Calculated properties

Formula  Space group  Theory  Remark  Result  experiment
tetragonal CoYC  P4_2/mmc  PBE  -  ΔHf -0.34 eV per atom  -
rhombohedral Er2LiNaTe4  R-3m  r2SCAN  4f moments left out  net magnetic moment μ 0.00 μB/atom  -
tetragonal He2FeZrF6  I4/mmm  PBEsol+U+V  -  d-state share of the valence band edge calculated with PBEsol+U+V 84 %; mean U_LR 7.41 eV; mean extended Hubbard parameter V for metal–ligand pairs (linear response) 1.43 eV  -
triclinic Mg2CaTeO6  P-1  HSE06  -  calculated band gap Eg 4.79 eV  -
tetragonal WTiY2O8  I-4  r²SCANh  -  net magnetic moment μ 0.00 μB/atom  -
orthorhombic Li3PS4  Pmn2_1  PBE  -  net magnetic moment μ 0.00 μB/atom  -
Ba2BiInS5  Cmc21  r²SCAN+rVV10  -  ΔHf -1.52 eV per atom  -
Sr5Sn2As6  Pbam  r2SCAN  -  atomic volume 29.2 Å3/atom  volume = 28.80 Å³/atom (150 K, diffraction)
triclinic K2Ni3O8  P-1  r²SCAN+U  -  ΔHf -1.05 eV per atom  -
monoclinic VIrO4  P2/c  r2SCAN  -  calculated band gap Eg 0.00 eV  -
Ni2Mn3O8  C2/m  PBE  -  net magnetic moment μ 0.38 μB/atom  -
cubic double perovskite CrSr2SbO6  -  r²SCAN+rVV10  -  ΔHf -2.63 eV per atom  -
orthorhombic OsK3N3  Cmcm  r²SCAN+rVV10  -  calculated band gap Eg 2.48 eV  -
Na5AgSb2  R-3m  r²SCAN+rVV10  -  atomic volume 27.3 Å3/atom  -
cubic HfTl2F6  Fm-3m  HSE06  -  calculated band gap Eg 6.03 eV  -
tetragonal Ni4CaP2  P4_2/mnm  r²SCAN+rVV10  -  net magnetic moment μ 0.00 μB/atom  -